Computed values

LiNbO2 (space group P63/mmc), Zn substituting for Li, 1 in 8 by DFT-HSE06 (remark: doubtful: it includes the strain energy of another functional's geometry) => substitution energy 4.88 eV
(100)-oriented SrLaSi₄ surface (space group I4̄m2), 4.4 Å film by MS-PBEl (remark: doubtful: it includes the strain energy of another functional's geometry) => surface energy 0.91 J/m²
Sn₃Sb₆Te₇Se₅ (space group P1) by r2SCAN+rVV10 => density 6.167 g/cm³, mean distance to the nearest neighbour 2.930 Å, lattice constant a 7.334 Å, lattice constant b 7.344 Å, lattice constant c 13.91 Å, mean distance from Te to its 3 nearest neighbours 3.039 Å
(100)-oriented Zr₃SiO surface (space group Cmcm), 5.2 Å film by r2SCAN+SOC (remark: doubtful: it includes the strain energy of another functional's geometry) => surface energy 1.98 J/m²
RuCo4Si5 (space group P4/mmm), Ni substituting for Co (next to 5 Co, 1 Ru and 8 Si), 1 in 16 by PET-OMat-S (machine-learned potential) => substitution energy 0.29 eV
YSc₂N₃ (space group Pmmn) by DFT-r2SCAN (remark: doubtful) => mean electron effective mass 0.22 electron masses
Ga₂Se₂S₃ (space group Cm) by DFT-HSE06 => density 3.943 g/cm³, lattice constant a 10.22 Å, lattice constant b 6.255 Å, lattice constant c 7.205 Å, β of the conventional cell 134.0 °, mean distance from Se to its 3 nearest neighbours 2.497 Å
(110)-oriented RuCo₂Al₃ surface (space group P4/mmm), 6.1 Å film by DFT-PBEsol => work function 4.89 eV
(100)-oriented CaCo₂Sn₂ surface (space group I4/mmm), 6.3 Å film by vdW-DF-cx+SOC (remark: doubtful: it includes the strain energy of another functional's geometry) => surface energy 1.47 J/m²
TiSiGe (space group Fdd2) by DFT-r2SCAN => lattice constant a 4.911 Å, lattice constant b 8.642 Å, lattice constant c 8.424 Å
ordered MnAl₂.₅Ga₀.₅ (space group Pnnm) by DFT-PBEsol => mean distance from Al to its 2 nearest neighbours 2.438 Å
TaPd₆Al (space group P4/mmm) by DFT-r2SCAN => lattice constant a 3.908 Å, lattice constant c 7.779 Å
cinnabar mercury telluride, Pt_Hg defect, 1 in 12 by rev-vdW-DF2 (remark: doubtful: it includes the strain energy of another functional's geometry) => substitution energy 0.53 eV
Sc2HfB6 (space group P6/mmm), neutral B interstitial, 27-atom cell, from the pure elements by DFT-HSE06 (remark: doubtful: it includes the strain energy of another functional's geometry) => formation energy 4.24 eV
(112̄0)-oriented ilmenite nickel titanate surface (space group R3̄), 5.0 Å film by LDA+U (remark: not the ground state) => largest spin moment on one atom 1.740 μB
K2LaO6At (space group Fm-3m), (110) surface, 9.2 Å film by DFT-PBEsol => surface energy 0.93 J/m²
Sc₂MnS₄ (space group C2/m) by PBEsol+DMFT => largest lasting moment of a d shell in the paramagnet 4.744 μB, largest instantaneous moment of a d shell 4.771 μB
Ca₂Pd₆Sn (space group P3̄m1) by DFT-PBEsol (remark: without LO-TO splitting) => highest zone-center phonon frequency 255 cm⁻¹
m-zirconia, Rh_Zr defect, 1 in 8 by DFT-HSE06 (remark: doubtful) => calculated widest gap near the Fermi level 1.929 eV [observed: undoped ZrO2 (P21/c): band gap 5.5 eV]
MnRuBi₄ (space group P2/m) by MACE-MPA-0 (machine-learned potential) => formation energy 0.12 eV per atom
CaLa₂Ru (space group C2/m) by DFT-r2SCAN => volume 32.3 Å³ per atom
ScNi6Ge4 (space group P-6m2), Sn substituting for Ge (9-fold site), 1 in 12 by DFT-r2SCAN => density of states within about 0.4 eV of the Fermi level 0.496 states/eV per atom
InSb2AlAs4 (space group I-4) by DFT-PBEsol => formation energy 0.14 eV per atom
Bi2Sb2S3Se3 (space group Pmc21), sheet, 1 layer by HISS => calculated band gap 1.71 eV